Computed values

Calculations on monoclinic RbBaNiF7 [Cc, No. 9] with r²SCAN+U yield a formation energy of -2.7 eV/atom.
Calculations on ZrFe2Si2 [I4/mmm] (no spin) with r²SCAN yield a formation energy of -0.5 eV/atom.
With r²SCAN+rVV10, we obtain for Ac3SbSe3 [R3c] a formation energy of -2.1 eV/atom.
With r²SCAN, we obtain for cubic ReO3 [Pm-3m] a formation energy of -1.8 eV/atom. Experiment gives it a formation enthalpy of -588.9 kJ/mol (298 K, Barin thermochemical tables).
Calculations on EuZnAsF [R-3m] with r²SCAN yield a formation energy of -2.0 eV/atom.
Calculations on tetragonal USiS [P4/nmm, No. 129] with r²SCAN yield a formation energy of -1.2 eV/atom.
Calculations on monoclinic YInF6 [P21/m, No. 11] with r²SCAN+rVV10 yield a formation energy of -3.7 eV/atom.
With rev-vdW-DF2, we obtain for monoclinic PbGeS2 [P21/m, No. 11] a formation energy of -0.4 eV/atom.
With r²SCAN+rVV10, we obtain for monoclinic TlBi(AsO4)2 [Pm, No. 6] a formation energy of -1.3 eV/atom.
Calculations on cubic CaLa3 [Pm-3m, No. 221] with GGA-PBE yield a formation energy of 0.1 eV/atom.
With r²SCAN, we obtain for copper molybdate-III a formation energy of -1.7 eV/atom. In the lab, it shows a formation enthalpy of -225 kcal/mol (298 K).
With r²SCAN, we obtain for hexagonal Zr3Nb2Ga3B [P63/mcm, No. 193] a formation energy of -0.6 eV/atom.
With r²SCAN, we obtain for tetragonal Sc5CO4 [I4/m, No. 87] a formation energy of -2.8 eV/atom.
Calculations on tetragonal PaON [P4/nmm, No. 129] with r²SCAN yield a formation energy of -3.0 eV/atom.
Calculations on BiMnSbO6 [P312] with r²SCAN+U yield a formation energy of -1.7 eV/atom.
With r²SCAN, we obtain for Rb2CdSiO4 [I-4] a formation energy of -2.2 eV/atom.
Calculations on CaCN2 [R-3m] with r²SCAN yield a formation energy of -1.0 eV/atom. Experimentally, it has a formation enthalpy of -350.6 kJ/mol (F5_1, 298 K).
Calculations on orthorhombic Na2BiF5 [Amm2, No. 38] with r²SCAN yield a formation energy of -2.8 eV/atom.
Calculations on CdI [C2/m] with r²SCAN+rVV10 yield a formation energy of -0.5 eV/atom.
Calculations on cubic Cs2LiSbCl6 [Fm-3m, No. 225] with r²SCAN+rVV10 yield a formation energy of -1.9 eV/atom.
With r²SCAN, we obtain for NbAsSe2 [R-3m] a formation energy of -0.8 eV/atom.
With r²SCAN, we obtain for rhombohedral Rh4As2P3Te3 [R3, No. 146] a formation energy of -0.6 eV/atom.
With r²SCAN, we obtain for Zr2AlC [C2/m] a formation energy of -0.7 eV/atom.
Calculations on hexagonal W2CO2 [P-6m2, No. 187] with r²SCAN yield a formation energy of -1.3 eV/atom.